Crystal  Space group  System  Method  Remark  Result  lab value
orthorhombic Sn2Cs2Br3I3  Cmmm  uniaxially strained by -1.5% along [100], zero transverse strain  DFT (PBEsol)  -  computed energy gap 0.00 eV  unstrained Sn2Cs2Br3I3 (alloy, Pm-3m): band gap = 1.56 eV (diffuse reflectance)
CuCo  R-3m  -  DFT (PBEsol)  doubtful  total magnetic moment per atom 0.76 μB per atom  -
Ba3MgNb2O9  P-3m1  -  BLYP  -  cell volume per atom 14.6 Å³/atom  volume = 13.65 Å³/atom (diffraction)
AuBiAsCl  R3m  -  MACE-MPA-0 (machine-learned potential)  doubtful: it relaxed to a cell whose proportions differ from the given one's by over 8%  softest optical mode frequency at q = 0 (negative if unstable) 54.12 cm⁻¹  -
orthorhombic ordered Ge0.25Si0.75O2  Pmmm  under +2.25% shear between [001] and [100]  HSE06@PBE  -  computed energy gap 5.97 eV  -
cubic BiAlO3  Pm-3m  keeping the TiBiO3 lattice  HSE06 hybrid DFT  -  computed energy gap 2.18 eV  -
NbSiC2  P3m1  -  r2SCAN meta-GGA  -  density of states within about 0.2 eV of the Fermi energy 0.575 states/eV per atom; Fermi-surface average of vF 3.008 10⁵ m/s  -
rhombohedral gallium monosulfide  R-3m  (0001)-plane biaxial strain: +1.2%  r2SCANh  -  computed energy gap 2.10 eV  GaS (3-layer polytype, R-3m): band gap = 2.55 eV (film, room-temperature photoluminescence)
tetragonal CoIn2F4  I4/mmm  -  PET-OMat-S (machine-learned potential)  -  cell volume per atom 17.4 Å³/atom  -
6H-zinc(II) sulfide  P63mc  -  DFT (PBE)  -  cell volume per atom 20.2 Å³/atom  ZnS (8-layer polytype, P63mc): volume = 19.71 Å³/atom (diffraction)
orthorhombic MoW2N3  Imm2  (001)-plane biaxial strain: -1.2%  SevenNet-0 (machine-learned potential)  -  strain energy per atom 4.974 meV per atom; average in-plane stress (tensile positive) -6.422 GPa  -
rhombohedral AlBiSe3  R-3c  -  DFT (PBE)  doubtful  density of states within about 0.2 eV of the Fermi energy 0.108 states/eV per atom  -
MnFe2Ga  I4/mmm  +2.25% biaxial strain in the (001) plane, other dimensions held  WC  -  density of states within about 0.4 eV of the Fermi energy 0.881 states/eV per atom; largest local magnetic moment (spin contribution) 2.299 μ_B  -
rhombohedral AlBNAs  R3m  -  DFT-LDA  -  G_VRH 108.8 GPa; Young's modulus (Voigt–Reuss–Hill average) 264.9 GPa; elastic constant C11 350.9 GPa; elastic constant C12 71.72 GPa; elastic constant C13 49.38 GPa  -
hexagonal TiSiC2  P63mc  -  optB88-vdW  doubtful: it includes the strain energy of another functional's geometry  ΔEf -0.18 eV/atom  -
γ-trilithium phosphate  -  -  DFT (PBEsol)  -  ΔEf -2.49 eV/atom  Li3PO4 (phase not stated): formation enthalpy = -2095.8 kJ/mol (298.15 K)
cubic iron monosilicide  Fm-3m  -  DFT-LDA  not the ground state; doubtful  ΔEf 0.10 eV/atom  FeSi (P213): formation enthalpy = -19 kcal/mol, or -0.412 eV/atom (298 K)
tetragonal barium dioxide  I4/mmm  under biaxial strain of +1.6% in the (100) plane, other dimensions fixed  r2SCAN meta-GGA  -  computed energy gap 2.67 eV  -
alpha-cristobalite silicon dioxide  P41212  -  DFT (PBEsol)  -  ΔEf -2.88 eV/atom  formation enthalpy = -909 kJ/mol, or -3.14 eV/atom (α-cristobalite, 298 K)
1T-HfSe2  P-3m1  +3.6% shear strain between [11-20] and [0001]  rev-vdW-DF2  -  directionally averaged hole effective mass (harmonic mean) 0.276 mₑ; strain energy per atom 1.157 meV per atom; σ_shear 0.408 GPa  -
cubic titanium monocarbide  -  -  optB88-vdW  -  compression modulus 254 GPa  bulk modulus = 242.2 GPa (rock-salt)
rhombohedral GeSb2SeTe3  R3m  uniaxial strain ε = -1.2% along [0001]  DFT (PBEsol)  -  a 4.197 Å; unit cell dimension c 37.96 Å; density ρ 6.692 g/cm3; avg. NN distance rNN 2.918 Å; min. Sb–1NN distance 2.841 Å; maximum distance from Sb to its first-shell neighbors 3.106 Å  -
colquiriite lithium calcium hexafluoroaluminate  -  under biaxial strain of +1.5% in the (0001) plane, other dimensions fixed  DFT-LDA  doubtful  directionally averaged hole effective mass (harmonic mean) 7.468 mₑ  -
tetragonal HgCdZn2Te4  P-42m  -  PET-OMat-S (machine-learned potential)  -  compression modulus 38 GPa  -
orthorhombic GeSi2O6  C222  (100)-plane biaxial strain: +1%  PET-OMat-S (machine-learned potential)  -  strain energy per atom 1.550 meV per atom; average in-plane stress (tensile positive) 1.658 GPa  -
cubic Ni2Th  Fd-3m  -  DFT (PBEsol)  -  density of states within about 0.2 eV of the Fermi energy 1.002 states/eV per atom; G_VRH 47.96 GPa; Young's modulus (Voigt–Reuss–Hill average) 129.9 GPa; elastic constant C11 199.4 GPa; elastic constant C12 123.3 GPa; elastic constant C44 55.99 GPa  -
In2Ga2SSe3  P3m1  +2% biaxial strain in the (0001) plane, other dimensions held  PBE0@PBE  -  computed energy gap 1.09 eV  -
BaBiO2Cl  Cmcm  -  r2SCAN+D4  -  computed energy gap 3.73 eV  band gap = 3.71 eV (powder, UV-vis diffuse reflectance)
tetragonal ZnHg2S2Se  I-4m2  -  DFT (PBEsol)  -  computed energy gap 0.00 eV  -
SrZnPF  P4/nmm  -  DFT (PBEsol)  without LO-TO splitting  highest Γ-point phonon frequency 334 cm⁻¹  -
orthorhombic In2AuAg5  C222  uniaxially strained by +1.6% along [010], zero transverse strain  DFT (PBEsol)  doubtful  strain energy per atom 1.440 meV per atom  -
rhombohedral HfCaSc2O6  R-3  external pressure of 3 GPa  PET-OMAD-S+D3(BJ) (machine-learned potential)  -  cell volume per atom 12.6 Å³/atom  -